Calculated properties

Q: What does HSE06 give for Sr2ZnO2Br2 (I4/mmm)?
A: The calculated band gap Eg is 3.25 eV.

Q: What does r²SCAN give for intermetallic Sr3In11 (Immm)?
A: The volume per atom is 28.5 Å³/atom.
Experiment gives it a volume of 28.10 Å³/atom (170 K, diffraction).

Task: estimate the r²SCAN+U result for Fe2GeO4 (I41/a).
Answer: mh* along c 36 m0

Q: What does r²SCAN+U give for Tutton's salt Cs2Fe(SO4)2·6H2O?
A: The number of electrons in occupied 5p states per Cs atom is 6.0, the DOS-weighted average of E − E_VBM over occupied Cs 5p states is -7.63 eV, the number of electrons in occupied 3d states per Fe atom is 6.2, the DOS-weighted average of E − E_VBM over occupied Fe 3d states is -3.11 eV, the number of electrons in occupied 1s states per H atom is 0.4 and the DOS-weighted average of E − E_VBM over occupied H 1s states is -8.83 eV.

Q: What does r²SCAN give for HfBe2 (P6/mmm)?
A: The stiffness matrix element C11 is 262 GPa, the stiffness matrix element C12 is 35.1 GPa, the stiffness matrix element C13 is 90.2 GPa, the stiffness matrix element C33 is 229 GPa and the stiffness matrix element C44 is 142 GPa.

Q: What does r²SCAN give for intermetallic Ca2Au3In4 (Pnma)?
A: The average Bader volume of Ca is 14.8 Å³, the average Bader volume of Au is 30.2 Å³ and the average Bader volume of In is 22.7 Å³.

Q: What does r²SCAN give for Sr2CuGaO3S (P4/nmm)?
A: The volume per atom is 14.7 Å³/atom.

Q: What does r²SCAN+rVV10 shifted to the HSE06 gap give for CuHgSBr (Pmma)?
A: The zero-frequency electronic refractive index is 2.46, the high-frequency dielectric constant ε∞ is 6.06, the refractive index n (λ = 589 nm) is 2.76, the optical anisotropy Δn in the long-wavelength limit is 0.301, the birefringence value (Δn) at λ = 589 nm is 0.590 and the direct-transition absorption onset at α = 1 × 10⁴ cm⁻¹ is 2.12 eV.

Task: estimate the r²SCAN result for Sr2AuIn2 (Amm2).
Answer: volume-normalized absorption cross section of a small nanosphere in water (400–700 nm) 27 μm²/μm³ and volume-normalized absorption cross section of a small nanosphere in water (700–1350 nm) 6.9 μm²/μm³

Q: What does r²SCAN+rVV10 give for DyIBr2 (C2/m)?
A: The number of electrons in occupied 5d states per Dy atom is 1.8, the number of electrons in occupied 5p states per I atom is 5.3, the DOS-weighted average of E − E_VBM over occupied I 5p states is -0.88 eV, the number of electrons in occupied 4p states per Br atom is 5.3 and the DOS-weighted average of E − E_VBM over occupied Br 4p states is -1.80 eV.

Q: What does r²SCAN give for HgPdRh2O6 (mercury palladium rhodium oxide) (Cmmm)?
A: The volume per atom is 11.5 Å³/atom.

Task: estimate the r²SCAN result for intermetallic Ba8In2Sn (Immm).
Answer: nearest-neighbour spacing d(Ba–Ba) 3.55 angstrom, minimum Ba–In interatomic distance 3.66 angstrom and minimum Ba–Sn interatomic distance 3.82 angstrom